GGA-PBE gives the (001) surface plane of tetragonal Fe2Co3 [I4/mmm, No. 139] (7.1 Å film) a magnetic moment of 2.1 μ_B/atom.

PW91 predicts that P at the Ge position (P_Ge) in cubic ordered Si0.875Ge0.125 [P-43m, No. 215] (1 in 4) (remark: doubtful) has a cell spin magnetic moment of 0.001 Bohr magnetons and a maximum atom-resolved spin moment of 0.000 Bohr magnetons.

GGA-PBEsol gives the (110) surface plane of tetragonal Y2Sc3N5 [I4/mmm, No. 139] (4.7 Å film) an average nearest-neighbour interatomic distance of 2.165 angstrom, an extent of the slab's atomic coordinates along the surface normal of 2.378 angstrom and a smallest interatomic separation of 2.079 angstrom.

AM05 predicts that ZnFe7 [P4/mmm] (middle pair) (remark: doubtful: it includes the strain energy of another functional's geometry) has an energy of the pair relative to the two isolated defects of -0.085 eV.

HSE06 hybrid DFT predicts that a 2D sheet of trigonal ordered SnS0.5Se1.5 [P-3m1, No. 164] (1 layer) has a calculated band gap E_g of 1.4 eV.

HSE06@PBE predicts that cubic ordered Al0.75Ga0.25N [Pm-3m, No. 221] has a calculated largest spacing between adjacent energy levels near the Fermi level of 3.132 eV and a calculated electronic gap between occupied and empty levels of 3.132 eV. Experimentally, Al0.75Ga0.25N (alloy, wurtzite, P63mc) has a band gap of 5.25 eV (film, 300 K, deep-UV photoluminescence).

DFT-LDA gives Zr2InC MAX phase [P63/mmc, No. 194] an electronic DOS in a window of about ±0.4 eV centered on the Fermi energy of 0.341 states/eV per atom.

PET-OMat-S (machine-learned potential) gives the neutral Cl vacancy (V_Cl) in trigonal Ca2AsCl [P3m1, No. 156] (under +1.5% of biaxial strain in the (0001) plane (on the ordered crystal's own axes), 36-atom cell, from the pure elements) a formation energy E_f of 4.5 eV.

HSE06 hybrid DFT gives ilmenite-type lithium tantalate a calculated band gap E_g of 6.0 eV. Measurements on LiTaO3 (R3c) find a band gap of 4.5 eV (UV absorption edge).

GGA-PBE gives the neutral Si vacancy (V_Si) (site 4 of 5) in triclinic ordered Si0.5Ge0.5 [P1, No. 1] (30-atom cell, Si-rich) a formation energy E_f of 2.6 eV.

DFT-LDA predicts that a sheet of PbBr2 [P63mc] (1 layer) has a calculated band gap E_g of 2.6 eV. Experimentally, bulk PbBr2 (Pnma) has a band gap of 4.23 eV (from exciton spectrum).

r2SCAN meta-GGA predicts that the (001) surface plane of beta-TaNO (10.3 Å film) has an electron affinity (EA) of 5.0 eV.

PBE+D3(BJ) predicts that Bi at the Se position (Bi_Se) (site 1 of 2) in rhombohedral In3GaSe2S2 [R3m, No. 160] (1 in 8) (remark: doubtful: the moment doesn't fit the electron count, so bands are partly filled on this k-mesh) has a cell spin magnetic moment of 0.556 Bohr magnetons and a maximum atom-resolved spin moment of 0.174 Bohr magnetons.

PBE+U predicts that tetragonal TiVO4 [P-421m, No. 113] has a maximum atom-resolved spin moment of 1.013 Bohr magnetons.

r2SCAN meta-GGA gives tetragonal ordered Hf0.5Zr0.5O2 [I41/a, No. 88] (remark: doubtful: it includes the strain energy of another functional's geometry) a mixing energy relative to HfO2 and ZrO2 in the P42/nmc structure of 1.040 meV/atom.

MACE-MPA-0 (machine-learned potential) predicts that tetragonal silver indium telluride (AgInTe2) [P-4m2, No. 115] has a bulk modulus B_0 of 35 GPa. Experimentally, AgInTe2 (I-42d) has a bulk modulus of 34.01 GPa (powder).